Simulation summary

- PdCoGaAl in P4mm, at 8 GPa: PET-OMat-S (machine-learned potential) average volume per atom 13 Å3/atom
- Gd2NiB10 in Pbam: PBE+U average volume per atom 10 Å3/atom
- BaSrHf2O6 in P4/mmm, -0.75% biaxial strain in the (001) plane: PET-OMAD-S (machine-learned potential) average volume per atom 14 Å3/atom
- SrNi2Ag6In3 in P6/mmm: PBE average volume per atom 21 Å3/atom
- BaSr3Si4N8 in Cm, (001) biaxial strain, ε = -1.5%: PBEsol average volume per atom 14 Å3/atom
- L12 NiPd3: rev-vdW-DF2 average volume per atom 14 Å3/atom
- MgZnSSe in P3m1, -0.8% uniaxial strain along [0001]: PET-OMAD-S (machine-learned potential) average volume per atom 22 Å3/atom
- YIn3N4 in Cmmm: MACE-MPA-0 (machine-learned potential) average volume per atom 13 Å3/atom
- Ti2Ta2Ru5Ni in P4mm, -3.6% strain applied along the [100] axis: PET-OMat-S (machine-learned potential) average volume per atom 15 Å3/atom
- Ag in Im-3m: PBEsol average volume per atom 17 Å3/atom [lab value: Ag (Fm-3m): volume = 17.05 Å³/atom (293 K, diffraction)]
- HfWTi2O8 in Cm, +1.5% strain applied along the [010] axis: LDA average volume per atom 12 Å3/atom
- Al6PAs2Sb3 in P3m1, (0001) biaxial strain, ε = +2.25%: PBEsol average volume per atom 26 Å3/atom
- MgZn3Se4 in R3m: PBEsol average volume per atom 23 Å3/atom
- cubic perovskite PbTiO3, at 12 GPa: PET-OMat-S (machine-learned potential) average volume per atom 12 Å3/atom [lab value: PbTiO3 (P4mm) at ambient pressure: volume = 12.62 Å³/atom (298 K, diffraction)]
- HfCo6Ge4Si2 in P-6m2, (11-20) biaxial strain, ε = +1%: PBEsol average volume per atom 12 Å3/atom
- SiSn in R-3m: GFN1-xTB (tight binding) average volume per atom 26 Å3/atom
- CaSc2Si2 in P4mm: PET-OMAD-S+D3(BJ) (machine-learned potential) average volume per atom 28 Å3/atom
- O3-NaNiO2 in R-3m, at 5 GPa: PET-OMat-S (machine-learned potential) average volume per atom 10 Å3/atom [lab value: NaNiO2 (C2/m) at ambient pressure: volume = 9.98 Å³/atom (diffraction)]
- PdCuCo4 in P4/mmm: PBE average volume per atom 15 Å3/atom
- AuGa2 in Fm-3m: SCAN average volume per atom 18 Å3/atom [lab value: volume = 18.57 Å³/atom (diffraction)]
- litharge (PbO): LDA average volume per atom 19 Å3/atom [lab value: volume = 19.67 Å³/atom (182 K, diffraction)]
- rock-salt LaAs in Fm-3m, -3% biaxial strain in the (001) plane: PBEsol average volume per atom 27 Å3/atom [lab value: unstrained LaAs (Fm-3m): volume = 29.09 Å³/atom (diffraction)]
- Al5InN6 in P-3m1: LDA average volume per atom 9 Å3/atom
- Al2TaNbO8 in Cm, (001) biaxial strain, ε = +2.4%: PBEsol average volume per atom 12 Å3/atom
- AgSe2NbO7 in Cmcm: MACE-MPA-0+D3(BJ) (machine-learned potential) average volume per atom 14 Å3/atom [lab value: volume = 14.10 Å³/atom (293 K, diffraction)]
- alpha-Li3N, -1% strain applied along the [0001] axis: BLYP average volume per atom 11 Å3/atom [lab value: unstrained Li3N (P6/mmm): volume = 11.36 Å³/atom (diffraction)]
- ordered Mg0.75Zn0.25S in Pm-3m: PBE+D3(BJ) average volume per atom 17 Å3/atom
- AuCuSn8 in C222, (100) biaxial strain, ε = -3.6%: PBE average volume per atom 24 Å3/atom
- ThCN in C2/m, (100) biaxial strain, ε = +1%: PBEsol (remark: doubtful: the cell isn't fully relaxed) average volume per atom 17 Å3/atom
- CoPtNi2Si4 in Pm: PBEsol average volume per atom 13 Å3/atom
- TaNb2N3 in Immm, at 2 GPa: PBE average volume per atom 11 Å3/atom
- AgPdVF6 in P31c: PBE+U average volume per atom 14 Å3/atom